Computed values

1. CoNi₃Si₈ in Pm-3m, no. 221, +0.5% biaxial strain parallel to (001): DFT (r2SCAN) (remark: doubtful) density of states within about 0.4 eV of the Fermi energy 0.141 states/eV per atom
2. Pb2ZrSnO6 in P4/mmm: SevenNet-0 (machine-learned potential) (remark: without LO-TO splitting) top zone-centre optical mode 718 cm-1
3. TiS in P-6m2, no. 187: PET-OMat-S (machine-learned potential) mean atomic volume 14.9 Å3/atom [experiment: TiS (R-3m): volume = 14.86 Å³/atom (diffraction)]
4. rutile WO₂, +0.8% biaxial strain parallel to (001): PET-MAD-S 1.6 (machine-learned potential) mean atomic volume 11.1 Å3/atom [experiment: unstrained WO2 (P21/c): volume = 11.09 Å³/atom (diffraction)]
5. TaHf₃Si₃Ge in Pm, no. 6: WC (remark: doubtful: it includes the strain energy of another functional's geometry) formation energy from the elements -0.71 eV per atom
6. RbAu3S2 in C2/m: DFT (PBE) mean atomic volume 29.8 Å3/atom
7. Na₃RbF₄ in Pm-3m, no. 221: DFT (PBE) ω_max(Γ) of the simulation cell 384.9 cm-1, E − E(Cmmm ordering) 59.50 meV per atom
8. w-BN in P63mc, +1% biaxial strain in the (0001) plane: DFT (PBE) unit-cell parameter a 2.578 Å, c-axis lattice parameter 4.216 Å, crystal density 3.397 g/cm3, average distance from each atom to its closest neighbor 1.579 Å, shortest N–X distance (X in the first shell) 1.579 Å, longest N bond length in the first coordination shell 1.580 Å [experiment: unstrained BN (wurtzite, P63mc): a = 2.54 Å (powder, X-ray diffraction), density = 3.48 g/cm³ (300 K)]
9. AuSn₂ in Fm-3m, no. 225, keeping the IrSn₂ lattice: DFT (PBEsol) average distance from each atom to its closest neighbor 2.748 Å, ⟨d⟩ from the Au site to its 8 NNs 2.748 Å
10. Mo₄SSe₅Te₂ in P3m1, no. 156, P3m1-ordered, unlike-pair fraction 15%: SevenNet-0 (machine-learned potential) (remark: doubtful: it includes the strain energy of another functional's geometry) formation energy from the elements -0.60 eV per atom
11. VBrCl in Cm, no. 8: PBE0 maximum atom-resolved spin moment 2.461 μB
12. beta-Sn3N4 in P63/m, -3% biaxial strain in the (0001) plane: revPBE theoretical direct gap Eg,dir 0.401 eV [experiment: unstrained Sn3N4 (γ, spinel, Fd-3m): band gap = 1.55 eV]
13. In₂Ga₃Sb₅ in R3m, no. 160: DFT-LDA (remark: doubtful) density of states within about 0.2 eV of the Fermi energy 0.032 states/eV per atom
14. MoReS₂Se₂, two-dimensional structure, -0.75% in-plane biaxial strain: DFT (PBEsol) theoretical VBM–CBM gap 0.00 eV
15. ZrTiO₄ in C2/m, no. 12, under biaxial strain of -1.5% in the (001) plane, other dimensions fixed: DFT (PBE) conduction-band effective mass 0.76 mₑ
16. InAl₃P₂As₂ in Pmm2, no. 25, +1.5% biaxial strain parallel to (010): DFT (PBEsol) (remark: doubtful) static relative permittivity 12.3